DFT results

* V5Mo (space group C2/m): PET-OMat-S (machine-learned potential) energy of formation -0.05 eV per atom
* Ti4O (space group Pm-3m): DFT-PBEsol volume 13.9 Å³ per atom
* Cd4SSeTe2 (space group R3m): MACE-MPA-0 (machine-learned potential) volume 32.5 Å³ per atom
* orthorhombic barium disilicide (space group #62), under biaxial strain of +1.6% in the (010) plane, other dimensions fixed: SG4 energy relative to the unstrained cell 3.162 meV/atom, mean in-plane stress, positive in tension 1.155 GPa
* ordered Mg0.75Zn0.25O (space group #156): DFT (LDA) volume 11.6 Å³ per atom
* MgCdGe2BiAs3 (space group P1): DFT-r2SCAN (remark: doubtful: the gap is so narrow that the bands may be inverted) hole mass (harmonic mean over directions) 0.064 m_e
* LiScTe2 (space group P3m1): RPA@r2SCAN (remark: doubtful: it includes the strain energy of another functional's geometry) energy of formation -1.33 eV per atom
* Ag2InAlSeS3 (space group #1): PET-OMat-S (machine-learned potential) shear modulus (Hill average) 16.78 GPa, Young's modulus (Hill average) 45.60 GPa, Poisson's ratio (Hill average) 0.359, longitudinal speed of sound in a polycrystal 4.084 km/s, transverse speed of sound in a polycrystal 1.918 km/s, elastic Debye temperature 222.1 K
* Ta2NbWRu2 (space group #65): DFT-r2SCAN resistivity at 300 K 29.7 μΩ cm
* Al2N (space group #166): rVV10 density of states within about 0.2 eV of the Fermi level 0.189 states/eV per atom
* B3PAsSb (space group #8), -1.6% uniaxial deformation along [100]: DFT-r2SCAN volume 14.1 Å³ per atom
* CaIrCuSi2 (space group #119): DFT-HSE06 (remark: without LO-TO splitting) top optical phonon 408 cm⁻¹
* BaCdAu2Ga (space group I-4m2): AM05 energy of formation -0.47 eV per atom
* rhombohedral graphite (carbon) (space group #166), under biaxial strain of -2.4% in the (0001) plane: r2SCAN+rVV10 (remark: without LO-TO splitting) top optical phonon 1737 cm⁻¹ [observed: unstrained C (diamond, Fd-3m): highest zone-centre phonon 1332 cm⁻¹ (single crystal, Raman)]
* KHgBiBr3Cl3 (space group #1): r2SCAN0 theoretical band gap 4.60 eV
* Ga3AlPBi3 (space group Amm2): DFT-PBEsol bulk modulus 47 GPa
* Ca2LaSe3 (space group #71): rVV10 energy of formation -1.99 eV per atom
* Pb4S2SeTe (space group R3m): DFT-PBEsol (remark: without LO-TO splitting) top optical phonon 218 cm⁻¹
* Cu2SnCl6 (space group #146), under biaxial strain of +3% in the (0001) plane: RS-DDH theoretical band gap 2.53 eV
* CdBe3S3Se (space group #25), -1.5% uniaxial deformation along [100]: DFT-HSE06 theoretical band gap 3.51 eV
* HgZn2Te3 (space group P3m1): DFT-PBEsol elastic constant C33 85.64 GPa, elastic constant C44 17.33 GPa, Poisson's ratio (Hill average) 0.317, longitudinal speed of sound in a polycrystal 3.324 km/s, transverse speed of sound in a polycrystal 1.721 km/s, elastic Debye temperature 184.6 K
* τ-MnAl (space group P4/mmm): PBEsol+DMFT largest lasting moment of a d shell in the paramagnet 2.494 μB, largest instantaneous moment of a d shell 2.919 μB
* ZrNbV2Ge2 (space group #99): DFT-HSE06 bulk modulus 182 GPa
* CdAg (space group #141): r2SCAN+SOC density of states within about 0.2 eV of the Fermi level 0.265 states/eV per atom
* YScPdAg (space group #38): DFT-PBEsol bulk modulus 87 GPa
* CrMnCoSi (space group #216): SevenNet-0 (machine-learned potential) shear modulus (Hill average) 39.19 GPa, Young's modulus (Hill average) 109.5 GPa, elastic constant C11 205.7 GPa, elastic constant C12 164.0 GPa, elastic constant C44 59.70 GPa, Poisson's ratio (Hill average) 0.397
* ordered Zr0.25Ti0.75C (space group #65): LAK theoretical band gap 0.00 eV
* AgCuZnGeTe4 (space group #82), under biaxial strain of +1.5% in the (001) plane: DFT-r2SCAN volume 29.2 Å³ per atom
* Ca2InO3Cl (space group P4/nmm): r2SCAN+D3(BJ) hole mass (harmonic mean over directions) 0.853 m_e
* ordered InAs0.25P0.75 (space group #8), at the lattice parameters of In4SbP3: r2SCAN+D4 theoretical band gap 0.54 eV
* khatyrkite (Al2Cu): WC volume 14.6 Å³ per atom [observed: volume 14.96 Å³/atom (diffraction)]
* Na2TlSbSe4 (space group I-42m), on the lattice of Na2TlPSe4: DFT-HSE06 theoretical band gap 2.45 eV